Simulation summary

Task: estimate the RPBE result for ordered Mg0.75Zn0.25S (No. 221) ((001) in-plane biaxial strain of -1.5%).
Answer: volume 18 Å³/atom

Task: estimate the MACE-MPA-0 (machine-learned potential) result for NbHfN2 (No. 59).
Answer: volume 11 Å³/atom

Task: estimate the rev-vdW-DF2 result for h-ScN (P63/mmc).
Answer: volume 13 Å³/atom
Experiment gives ScN (Fm-3m) a volume of 11.39 Å³/atom (diffraction).

Q: What does PBEsol give for Al2Ga2P3As (No. 6) ((100) in-plane biaxial strain of +3.6%)?
A: The volume is 22 Å³/atom.

Q: What does PBE give for Ni3Ti2Si (No. 194)?
A: The volume is 13 Å³/atom.

Q: What does MACE-MPA-0 (machine-learned potential) give for ZrSc2SrO6 (No. 155)?
A: The volume is 13 Å³/atom.

Task: estimate the PBEsol result for Ni3PtSi4 (No. 146).
Answer: volume 12 Å³/atom

Task: estimate the r2SCAN result for Mo3VN4 (No. 164) ((0001) in-plane biaxial strain of -1%).
Answer: volume 10 Å³/atom